Calculated properties

HSE06+D3(BJ) run on W2MoS2Se4 (P3m1) finished: theoretical minimum vertical band gap = 1.238 eV
DD-r²SCANH run on LaAlTiO5 (C2/c) finished: theoretical minimum vertical band gap = 6.160 eV, optical transition energy (median) = 11.11 eV
GW (G0W0 from r²SCAN) run on C7H10Se5 (P1, No. 1) finished: theoretical minimum vertical band gap = 3.418 eV
HSEsol run on TlIF6 (R-3m), on the lattice of CsIF6 finished: theoretical minimum vertical band gap = 4.826 eV, optical transition energy (median) = 9.154 eV
HSE06 run on SiO2 (P6222) finished: theoretical minimum vertical band gap = 7.615 eV [measured: SiO2 (P42/mnm): optical gap = 8.75 eV (single crystal, 290 K, optical absorption threshold)]
LDA run on zirconium hafnium platinum selenide (Zr2Hf2PtSe10) (P3m1, No. 156) (remark: doubtful: the gap is so narrow that the bands may be crossed or inverted) finished: theoretical minimum vertical band gap = 0.839 eV
HSE06@PBE run on Ga2TeSe (P63mc), -1.6% biaxial strain in the (0001) plane finished: theoretical minimum vertical band gap = 1.446 eV [measured: GaTe0.5Se0.5 (alloy, monoclinic, C2/m): band gap = 1.8 eV (nanostructure, photoluminescence)]
TPSSh run on InSH (Pm, No. 6), uniaxial [001] strain of +2% finished: theoretical minimum vertical band gap = 2.371 eV
HSE06+D3 run on scandium iodide (P63/m, No. 176), initial structure: P63 finished: theoretical minimum vertical band gap = 2.747 eV, energy relative to the P63/m phase = 0.00 meV atom⁻¹
DD-r²SCANH run on Ca3V2O8 (C2/m) finished: theoretical minimum vertical band gap = 6.298 eV [measured: Ca3V2O8 (R3c): optical gap = 3.5 eV (fundamental absorption boundary, optical absorption)]
GW (G0W0 from r²SCAN) run on RuGa2 (Fddd), +0.5% biaxial strain in the (001) plane finished: theoretical minimum vertical band gap = 1.486 eV
r²SCANh run on Ag2SnSiTe4 (P1, No. 1), uniaxial [010] strain of +1.5% finished: theoretical minimum vertical band gap = 0.891 eV
HSE06+D3(BJ) run on C5H8F4N2O (C2/c, No. 15) finished: theoretical minimum vertical band gap = 6.426 eV
GLLB-SC run on AuInGeSe2S2 (C2, No. 5) finished: theoretical minimum vertical band gap = 1.715 eV
HSE06+D3(BJ) run on HfZr2S3Se3 (Cm, No. 8), +1.6% (001) biaxial strain finished: theoretical minimum vertical band gap = 1.659 eV
LDA run on Zn3S2Se (P63mc, No. 186), at a pressure of 4 GPa finished: theoretical minimum vertical band gap = 1.620 eV
B1WC run on Al3Sc2In2N7 (I4/mmm) finished: theoretical minimum vertical band gap = 1.874 eV
HSE06+D3(BJ) run on C6H11NO2 (P-1, No. 2), uniaxial [010] strain of +1% (remark: doubtful: a label or description may not fit the structure that was computed) finished: theoretical minimum vertical band gap = 6.600 eV, harmonic average of the effective mass of holes over crystal directions = 3.627 mₑ
PBEsol run on intermetallic NaBaCdBi (F-43m, No. 216) finished: theoretical minimum vertical band gap = 0.426 eV
M06-2X run on HfSn3S7Se (R3m, No. 160) finished: theoretical minimum vertical band gap = 4.079 eV
HSE06 run on HfSiO4 (I41/amd), +1% uniaxial strain along [001] finished: theoretical minimum vertical band gap = 7.652 eV, energy relative to the unstrained structure = 1.296 meV atom⁻¹, uniaxial stress (tension positive) = 4.040 GPa
BEEF-vdW run on calcium scandate (Pnma, No. 62), at a pressure of 10 GPa finished: theoretical minimum vertical band gap = 3.562 eV
DD-RSH-CAM run on C6H12 (P21/c), at 3 GPa finished: theoretical minimum vertical band gap = 10.82 eV
vdW-DF3-opt1 run on C5H6IN3O2 (P212121, No. 19), at a pressure of 2 GPa finished: theoretical minimum vertical band gap = 1.446 eV [measured: C5H6IN3O2 (P212121) at ambient pressure: optical gap = 2.53 eV (UV-Vis transmission cutoff)]
DD-RSH-CAM run on intermetallic Rb2CaMgBi2 (P-4m2, No. 115) finished: theoretical minimum vertical band gap = 1.106 eV
HSE06 run on In2Al3N5 (C2/m) finished: theoretical minimum vertical band gap = 3.528 eV
r²SCAN-L run on LiH3O2 (C2/m, No. 12) finished: theoretical minimum vertical band gap = 5.385 eV
mBEEF run on ScAgMo2O8 (P-3m1) finished: theoretical minimum vertical band gap = 3.533 eV
HSE06 run on GaB3NPAs2 (Cm, No. 8) finished: theoretical minimum vertical band gap = 1.168 eV, harmonic average of the effective mass of holes over crystal directions = 0.286 mₑ, optical transition energy (median) = 6.075 eV
HSE06 run on PbZn5Se2Te4 (P3m1, No. 156), in the HgZn5Se2Te4 lattice finished: theoretical minimum vertical band gap = 1.602 eV
r2SCAN run on hexagonal zinc telluride (P63mc, No. 186) finished: theoretical minimum vertical band gap = 1.835 eV [measured: ZnTe (P63mc): band gap = 2.3 eV (nanostructure, micro-photoluminescence of single nanowires at room temperature)]
r²SCAN0 run on potassium copper gold chloride (K2CuAuCl6) (I4/mmm, No. 139), +1.5% (001) biaxial strain (remark: doubtful: the step to a band edge, which was taken from another method's bands, may not hold here) finished: theoretical minimum vertical band gap = 1.821 eV